{"compound": "epsilon-TaN", "space_group": "P-62m, no. 189", "experimental value": "volume = 11.34 Å³/atom (diffraction)", "method": "SevenNet-0 (machine-learned potential)", "volume per atom [Å3/atom]": 12}
{"compound": "K3Sb", "space_group": "P63/mmc, no. 194", "experimental value": "formation enthalpy = -188 kJ/mol (hexagonal DO18, 298 K)", "method": "GGA-PBE", "remark": "doubtful: it includes the strain energy of another functional's geometry", "heat of formation [eV per atom]": -0.4}
{"compound": "Co3B", "space_group": "Pnma, no. 62", "system": "(010)-oriented surface, slab thickness = 9.8 Å", "method": "GGA-PBEsol", "total magnetic moment per atom [μ_B/atom]": 0.9}
{"compound": "hübnerite (MnWO4)", "system": "(001)-oriented surface, slab thickness = 7.5 Å", "method": "HSE", "E_vac − E_CBM [eV]": 4.1}
{"compound": "Pb3S2Se", "space_group": "Immm, no. 71", "system": "(001)-oriented surface, slab thickness = 12.7 Å", "method": "HSE", "theoretical smallest direct gap [eV]": 1.502}
{"compound": "EuMg2Bi2", "space_group": "P-3m1, no. 164", "system": "(0001)-oriented surface, slab thickness = 7.6 Å", "method": "r²SCAN+D4", "largest atomic spin magnetic moment [μ_B]": 6.590}
{"compound": "beta-TaNO", "space_group": "P21/c, no. 14", "system": "point defect S_{N}, with 12.5% sulfur", "experimental value": "undoped TaNO (P21/c): band gap = 2.5 eV (approximate value)", "method": "GGA-PBEsol", "theoretical largest spacing between adjacent energy levels near the Fermi level [eV]": 1.685, "theoretical energy separation between the highest filled and lowest empty states [eV]": 0.000}
{"compound": "rhombohedral GeSe", "space_group": "R3m, no. 160", "system": "two-dimensional structure, 1-layer", "method": "optB88-vdW", "remark": "doubtful: it includes the strain energy of another functional's geometry", "heat of formation [eV per atom]": -0.1}
{"compound": "AgBiO3", "space_group": "R-3", "method": "r²SCAN", "heat of formation [eV per atom]": -0.7}
{"compound": "In2NSb", "space_group": "R3m, no. 160", "system": "(11-20)-oriented surface, slab thickness = 3.9 Å", "method": "r²SCAN", "IP [eV]": 5.2}
{"compound": "MoRu", "space_group": "P-6m2, no. 187", "system": "(11-20)-oriented surface, slab thickness = 9.6 Å", "method": "PET-OMat-S (machine-learned potential)", "E_surf [J m⁻²]": 2.6}
{"compound": "ordered Sn0.25Si0.25Ge0.5", "space_group": "R3m, no. 160", "system": "(11-20)-oriented surface, H-passivated thin film, t = 8.2 Å", "method": "GGA-PBEsol", "γ (relative to bulk and molecular H2) [J m⁻²]": 0.234}
{"compound": "Ti2CN", "space_group": "Amm2, no. 38", "method": "GGA-PBEsol", "cell length a [Å]": 4.245, "b lattice parameter [Å]": 4.247, "c lattice constant [Å]": 12.75}
{"compound": "Mg6CuSb", "space_group": "Amm2", "method": "r²SCAN", "density of states within about 0.4 eV of the Fermi energy [states/eV per atom]": 0.304}
{"compound": "B1 ScN", "method": "GGA-PBE", "density of states within about 0.4 eV of the Fermi energy [states/eV per atom]": 0.035, "Voigt–Reuss–Hill shear modulus [GPa]": 154.9, "Hill-averaged Young's modulus [GPa]": 369.0, "second-order elastic constant C11 [GPa]": 383.3, "second-order elastic constant C12 [GPa]": 107.3, "second-order elastic constant C44 [GPa]": 167.3}
{"compound": "ZrTiGe2Si2", "space_group": "C2, no. 5", "method": "WC", "theoretical VBM–CBM gap [eV]": 0.0}